Within r2SCAN+rVV10, CdSnO3 [Pnma] is found to have a volume of 12 Å³ per atom.
Within DFT (PBEsol), CaMgLa4Se2S4 [Pm] is found to have a volume of 24 Å³ per atom.
Within r2SCAN+rVV10, LaCePt8In2 [P-4m2] is found to have a volume of 18 Å³ per atom.
Mg2Al2Se5 [P-3m1] was studied in PET-OMAD-S+D3(BJ) (machine-learned potential), where its volume equals 22 Å³ per atom.
Within rev-vdW-DF2, β-PbO is found to have a volume of 20 Å³ per atom. Measurements on it find a volume of 19.22 Å³/atom (diffraction).
Cs2AuMnBr6 [I4/mmm] was studied in DFT (r2SCAN), where its volume equals 34 Å³ per atom.
TiNbCo16 [C2/m] was studied in DFT (PBEsol), where its volume equals 11 Å³ per atom.
Cu4Tl3InTe8 [C2] was studied in DFT (PBEsol), where its volume equals 30 Å³ per atom.
Within PET-OMAD-S (machine-learned potential), Pt8AgPd3Ge4 [Cm] is found to have a volume of 15 Å³ per atom.
Within DFT (PBEsol), NbVMo2F12 [I4/mmm] (remark: not the ground state; doubtful: two programs disagree under PBEsol) is found to have a volume of 16 Å³ per atom.
Within PET-OMat-S (machine-learned potential), Si2CGe [Fmm2] is found to have a volume of 17 Å³ per atom.
Within PET-OMat-S (machine-learned potential), Ca4Ir4Ru3Au [P2/m] is found to have a volume of 18 Å³ per atom.
Pd3NiSi2Ge2 [Pm] was studied in DFT (r2SCAN), where its volume equals 15 Å³ per atom.
Within DFT (r2SCAN), ordered SrCaSi0.5Ge0.5 [Imma] is found to have a volume of 32 Å³ per atom.
ZnCd2In3P3Se3 [Cm] was studied in DFT (r2SCAN), where its volume equals 26 Å³ per atom.
TaNbO5 [Cm] was studied in DFT (PBEsol), where its volume equals 18 Å³ per atom.
half-Heusler ZrPdGe [F-43m] was studied in MACE-MPA-0+D3(BJ) (machine-learned potential), where its volume equals 19 Å³ per atom.
Within EAM (force field), PtNi3 [I4/mmm] is found to have a volume of 11 Å³ per atom.
Within DFT (PBEsol), Y3N2 [R-3m] is found to have a volume of 18 Å³ per atom.
Hf3ZrIr4Ni4 [Cm] was studied in DFT (r2SCAN), where its volume equals 16 Å³ per atom.
Within PET-OMAD-S (machine-learned potential), ordered Rb2MgI0.5Cl0.5Br3 [C2/m] is found to have a volume of 34 Å³ per atom.
Within MACE-MPA-0 (machine-learned potential), ordered ScInTe0.5Se1.5 [R3m] is found to have a volume of 27 Å³ per atom.
Within DFT (PBEsol), ordered Zr0.5Ti0.5Ni2Si6 [C2/m] is found to have a volume of 14 Å³ per atom.
Within DFT (r2SCAN), Ir4Sb4SeS3 [R3] is found to have a volume of 19 Å³ per atom.